First-principles data

crystal; space group; case; functional; remark; result; observed
rutile TiO2; P42/mnm; +5.4% shear strain between [110] and [001]; PBEsol; without LO-TO splitting; ω_max(Γ) 796 1/cm; unstrained TiO2 (rutile, P42/mnm): highest zone-centre phonon = 826 cm⁻¹ (Raman)
Al₂SrTe₂Se₂; Pnc2; -; r2SCAN; -; "longitudinal wave velocity of the polycrystalline aggregate 3.446 km s⁻¹; polycrystalline shear wave velocity 1.991 km s⁻¹; θ_D from the mean sound velocity 210.4 K"; -
V₂MgO₆; C2/m; -2.4% strain applied along the [100] axis; r2SCAN; "doubtful: a label or description may not fit the structure that was computed; without LO-TO splitting"; ω_max(Γ) 1011 1/cm; unstrained V2MgO6 (C2/m): highest zone-centre phonon = 925 cm⁻¹ (powder, Raman)
CrAu4; C2/m; -; HISS; -; computed bandgap 0.00 eV; -
Mg3Y6CuNi2; Cmmm; -; MACE-MPA-0 (machine-learned potential); -; bulk modulus B_0 51 GPa; -
CaAu4P2; R-3m; -; r2SCAN; -; volume 19.0 Å3/atom; -
GaAl2As2Sb; I-4m2; -; PET-MAD-S 1.6 (machine-learned potential); -; "G_Hill 34.89 GPa; Hill Young's modulus E_H 87.94 GPa; elastic constant C11 113.2 GPa; elastic constant C12 24.20 GPa; elastic constant C13 45.32 GPa; elastic constant C33 93.91 GPa"; -
GeSnS3Se; Pm; -; rVV10; -; ΔH_f -0.31 eV atom⁻¹; -
CuHfSc₄; P4/mmm; cell parameters taken from Sc₄HfAg; rev-vdW-DF2; -; D(E) averaged from about 0.2 eV below to about 0.2 eV above E_F 1.354 states/eV per atom; -
TiZnGe; P-6m2; -; LDA; -; volume 14.4 Å3/atom; -
PtAu2Zn; P4mm; -; PBEsol; without LO-TO splitting; ω_max(Γ) 204 1/cm; -
GaBr₂I; C2/m; at 2 gigapascals; LDA; without LO-TO splitting; ω_max(Γ) 316 1/cm; -
Zn₂Rb₂AsSb; P-6m2; -; r2SCAN; -; ΔH_f -0.52 eV atom⁻¹; -
L12 Al₃Ti; Pm-3m; +1% (001) biaxial strain; LDA; -; "D(E) averaged from about 0.2 eV below to about 0.2 eV above E_F 0.607 states/eV per atom; mean magnitude of the group velocity on the Fermi surface 5.104 10⁵ m/s"; -
Li2LaBiSeS3; Pm; -; PBEsol; -; "harmonic average of the effective mass of holes over crystal directions 0.373 m_0; G_Hill 16.92 GPa; Hill Young's modulus E_H 44.70 GPa; Γ-point frequency of the computational cell's topmost phonon branch 273.7 1/cm; Li₂LaBiSe₄–Li₂LaBiS₄ mixing energy (P2/m endmembers as reference) 9.014 meV atom⁻¹; Poisson's ratio from the Hill-averaged bulk and shear moduli 0.321"; -
MoVP₂; P-3m1; -; r2SCAN; -; "a-axis length 3.174 Å; unit-cell edge length c 6.329 Å; mass per unit volume 6.281 g/cm3; average nearest-neighbour interatomic distance 2.403 Å"; -
WOBr₂I₂; C2/m; -; HSE06; doubtful: it includes the strain energy of another functional's geometry; ΔH_f -0.77 eV atom⁻¹; -
MnCaSe₂O₈; C2/m; cell parameters taken from CaMnS₂O₈; HSE06; -; lowest zone-center optical phonon frequency (negative if imaginary) -72.80 1/cm; -
TaPt; Pmma; +2% uniaxial strain along [001], other dimensions held; LDA; -; "D(E) averaged from about 0.2 eV below to about 0.2 eV above E_F 0.850 states/eV per atom; mean magnitude of the group velocity on the Fermi surface 3.797 10⁵ m/s"; -
PtAuTiMg; F-43m; -; MACE-MPA-0 (machine-learned potential); -; "G_Hill 21.49 GPa; Hill Young's modulus E_H 61.04 GPa; Poisson's ratio from the Hill-averaged bulk and shear moduli 0.420; longitudinal wave velocity of the polycrystalline aggregate 3.670 km s⁻¹; polycrystalline shear wave velocity 1.361 km s⁻¹; θ_D from the mean sound velocity 180.3 K"; -
CdGeIn₄O₈; R3m; -; r2SCAN; -; volume 13.8 Å3/atom; -
Ca₄SeS₂Te; Pmmm; -; LDA; doubtful: it includes the strain energy of another functional's geometry; ΔH_f -2.04 eV atom⁻¹; -
Hf3Pd; P4/mmm; -; PBEsol; -; "directionally averaged resistivity–mean free path product 12.21 10⁻¹⁶ Ω m²; ρλ perpendicular to the c-axis 12.09 10⁻¹⁶ Ω m²; product of resistivity and electron mean free path along the c direction 12.46 10⁻¹⁶ Ω m²; Poisson's ratio from the Hill-averaged bulk and shear moduli 0.323; longitudinal wave velocity of the polycrystalline aggregate 3.872 km s⁻¹; polycrystalline shear wave velocity 1.979 km s⁻¹"; -
ordered MgSe₀.₅Te₀.₅; R-3m; -; LAK; doubtful: it includes the strain energy of another functional's geometry; ΔH_f -1.01 eV atom⁻¹; -